DFT results

Cu2BiGaO4 (P-3m1, No. 164) | DFT (PBEsol) | hole mass (harmonic mean over directions) 1.821 m_e | shear modulus (Hill average) 25.93 GPa | Young's modulus (Hill average) 72.36 GPa | elastic constant C11 118.5 GPa | elastic constant C12 75.41 GPa
α-nickel monosulfide (P63/mmc, No. 194), +1.5% axial strain along [1-100] at fixed cross-section | PET-OMat-S (machine-learned potential) | energy relative to the unstrained cell 1.502 meV/atom | uniaxial stress, positive in tension 2.439 GPa
h-boron nitride (P63/mmc, No. 194), [11-20]–[1-100] shear strain: +0.75% | DFT (PBE) (remark: doubtful) | hole mass (harmonic mean over directions) 0.954 m_e
SnBi4Te7 (P-3m1, No. 164), biaxial ε_∥ = +3.6%, (0001) plane | DFT-LDA (remark: doubtful: the gap is so narrow that the bands may be crossed or inverted) | calculated smallest direct gap 0.102 eV
WMo2VSeO7 (Cm, No. 8) | PBE+D3(BJ) | mean distance from the Se site to its 3 nearest neighbours 2.534 Å
B1 lead(II) telluride, biaxial ε_∥ = -1%, (001) plane | DFT-LDA | volume 31.5 Å³/atom [expt.: unstrained PbTe (Fm-3m): volume 29.18 Å³/atom (diffraction)]
Pb2HfTiO6 (I4/m) | HSEsol | calculated smallest direct gap 3.665 eV
V2CP (P63/mmc), on the lattice of Nb2CP | DFT (PBEsol) | density of states within about 0.2 eV of the Fermi level 0.655 states/eV per atom